Computed values

| compound | space group | expt. | functional | result |
|---|---|---|---|---|
| Rb6SbTe5O11F7 | P-1 | - | HSE06 hybrid DFT | computed smallest direct band-gap energy Eg,dir 4.92 eV; computed Eg (with SOC) 4.88 eV |
| LiInF4 | Pbcn | - | HSE06 hybrid DFT | computed smallest direct band-gap energy Eg,dir 6.66 eV |
| sodium orthotantalate | C2/m | - | HSE06 hybrid DFT | computed smallest direct band-gap energy Eg,dir 6.36 eV |
| Li₂GaTi₂IrO₈ | P2₁2₁2₁ | - | r2SCAN+U | computed smallest direct band-gap energy Eg,dir 2.25 eV |
| Sr₃ZrF₁₀ | Cmcm | - | HSE06 hybrid DFT | computed smallest direct band-gap energy Eg,dir 8.22 eV; computed Eg (with SOC) 8.22 eV |
| Gd₁₅CuO₂₄ | R3̄ | - | HSE06 hybrid DFT | computed smallest direct band-gap energy Eg,dir 2.35 eV; computed Eg (with SOC) 2.32 eV |
| CaRu2O6 | P-31m | - | HSE06 hybrid DFT | computed smallest direct band-gap energy Eg,dir 2.52 eV; computed Eg (with SOC) 2.32 eV |
| MgZr4Pt4Au2Pb4Sn | I-4 | - | HSE06 hybrid DFT | computed smallest direct band-gap energy Eg,dir 0.55 eV |
| InGa3N4 | Pmc21 | In0.25Ga0.75N (alloy, wurtzite, P63mc): band gap 2.71 eV (film, spectroscopic ellipsometry); InGa3N4 (alloy, P63mc): band gap 2.55 eV (film, 105 nm, 295 K, optical transmission) | HSE06 hybrid DFT | computed smallest direct band-gap energy Eg,dir 2.19 eV; computed Eg (with SOC) 2.19 eV |
| Ca₂Hf₇O₁₆ | R3̄ | - | HSE06 hybrid DFT | computed smallest direct band-gap energy Eg,dir 6.01 eV |
| K₁₄Pb₁₇O₂₄ | P1 | - | HSE06 hybrid DFT | computed smallest direct band-gap energy Eg,dir 2.36 eV |
| CsLa₂SbTe₂ | P3̄m1 | - | HSE06 hybrid DFT | computed smallest direct band-gap energy Eg,dir 1.67 eV; computed Eg (with SOC) 0.80 eV |
| (H₂S)₂(As₄S₄) | P1̄ | - | HSE06 hybrid DFT | computed smallest direct band-gap energy Eg,dir 2.89 eV |
| Cs₂CuP | Cmcm | - | HSE06 hybrid DFT | computed smallest direct band-gap energy Eg,dir 1.79 eV; computed Eg (with SOC) 1.57 eV |
| sodium perruthenate | I4₁/a | - | HSE06 hybrid DFT | computed smallest direct band-gap energy Eg,dir 1.80 eV |
| Ca₅Si₂O₈(O₂) | P2₁/c | - | HSE06 hybrid DFT | computed smallest direct band-gap energy Eg,dir 4.74 eV; density 2.95 g/cc; energy above the lowest-energy combination of other phases 57 meV/atom |
| CuAlSi₂TeSe₅ | P2 | - | HSE06 hybrid DFT | computed smallest direct band-gap energy Eg,dir 1.84 eV; computed Eg (with SOC) 1.80 eV |
| Mg₂Pt₂SnO₆(OH)₄ | R3̄ | - | HSE06 hybrid DFT | computed smallest direct band-gap energy Eg,dir 3.94 eV |
| HP-bismuth sesquioxide | P31c | Bi2O3 (α, P21/c): density 9.39 g/cm³; Bi2O3 (β, tetragonal, P-421c): band gap 2.58 eV | HSE06 hybrid DFT | computed smallest direct band-gap energy Eg,dir 2.73 eV; density 9.48 g/cc; energy above the lowest-energy combination of other phases 51 meV/atom |
| Ca₂Cu₃TaO₆ | C2/m | - | HSE06 hybrid DFT | computed smallest direct band-gap energy Eg,dir 3.36 eV; computed Eg (with SOC) 3.30 eV |
| Na₆O(PO₄)(OH) | P2₁3 | - | r2SCAN meta-GGA | computed smallest direct band-gap energy Eg,dir 2.70 eV |
| dilanthanum triselenide | Pnma | La2Se3 (I-43d): band gap 2.3 eV; La2Se3 (cubic, I-43d): density 6.15 g/cm³ | HSE06+D3 | computed smallest direct band-gap energy Eg,dir 1.18 eV; computed Eg (with SOC) 1.03 eV; density 6.40 g/cc |
| ordered Mg₀.₂Cd₀.₂Zn₀.₆O | Pna2₁ | - | HSE06 hybrid DFT | computed smallest direct band-gap energy Eg,dir 2.50 eV; density 5.41 g/cc; energy above the lowest-energy combination of other phases 31 meV/atom |
| Zn₃BeS₄ | I4̄2m | - | HSE06 hybrid DFT | computed smallest direct band-gap energy Eg,dir 4.06 eV |